hexagonal TaW₂HfS₈ (P6̄m2, no. 187); DFT (LDA); mean density of states in a window of roughly ±0.4 eV centred on E_F: 0.272 states/eV per atom
Cr3Hf2ZrN6 (Amm2); DFT (PBEsol); cell parameter a: 4.366 Å; b-axis length: 4.368 Å; length of lattice vector c: 12.92 Å; calculated density: 9.273 g/cm³; average nearest-neighbor distance ⟨d_NN⟩: 2.080 Å; minimum first-shell distance around Cr: 1.972 Å
SnWO5 (Pm), +3.6% uniaxial strain along [001]; DFT (r2SCAN) (remark: doubtful); electron effective mass m*: 0.40 m0
PbFI, 2D sheet, +0.75% in-plane biaxial strain; DFT (r2SCAN); ionization potential (IP): 6.92 eV
Pb2OF2 (C2/m), on the lattice of Sn2OF2; rev-vdW-DF2 (remark: doubtful); hole eff. mass (directional harmonic avg.): 0.875 m0
cubic Ti₄PdPt₃Ge₄ (P4̄3m, no. 215); PET-MAD-S 1.6 (machine-learned potential); V/N: 17.5 Å³ per atom
Al4TeSeS2, sheet; HSE06@PBE; calculated band gap E_g: 2.21 eV
bcc Pt; DFT (PBEsol) (remark: doubtful); mean density of states in a window of roughly ±0.2 eV centred on E_F: 0.968 states/eV per atom; E − E_hcp: 65.37 meV per atom
rhombohedral NiFe (R3̄m, no. 166); EAM (force field); V/N: 11.2 Å³ per atom [experiment: NiFe (P4/mmm): volume = 11.49 Å³/atom (diffraction)]
monoclinic Nb₄MnC₂S₄ (P2/m, no. 10); DFT (PBEsol); net magnetic moment μ: 0.14 μB/atom
cubic FeIr₃ (Pm3̄m, no. 221); PET-OMat-S (machine-learned potential) (remark: not the ground state); softest optical mode frequency at q = 0 (negative if unstable): 102.5 cm^-1
monoclinic MgCd₂MnS₄ (Pm, no. 6), applied [100]–[001] shear of +1.8%; DFT (PBE); net magnetic moment μ: 0.62 μB/atom